Calculations on N2S3O (space group Cc, #9) (at p = 4 GPa) with MACE-MPA-0+D3(BJ) (machine-learned potential) (remark: doubtful: it relaxed to a cell whose proportions differ from the given one's by over 8%; without LO-TO splitting) yield a top optical phonon of 1004 cm⁻¹.
Calculations on scandium orthovanadate (space group P2/c, #13) (at p = 3 GPa) with DFT (r2SCAN) (remark: without LO-TO splitting) yield a top optical phonon of 874 cm⁻¹. Experiment gives ScVO4 (I41/a) at ambient pressure a highest zone-centre phonon of 826.1 cm⁻¹ (powder, Raman).
With PET-OMat-S (machine-learned potential), we obtain for La2PtPdP2 (space group P-6m2, #187) (remark: without LO-TO splitting) a top optical phonon of 262 cm⁻¹.
With PET-OMAD-S+D3(BJ) (machine-learned potential), we obtain for dinitrogen oxide (space group Pnma, #62) (at p = 1 GPa) (remark: without LO-TO splitting) a top optical phonon of 2345 cm⁻¹.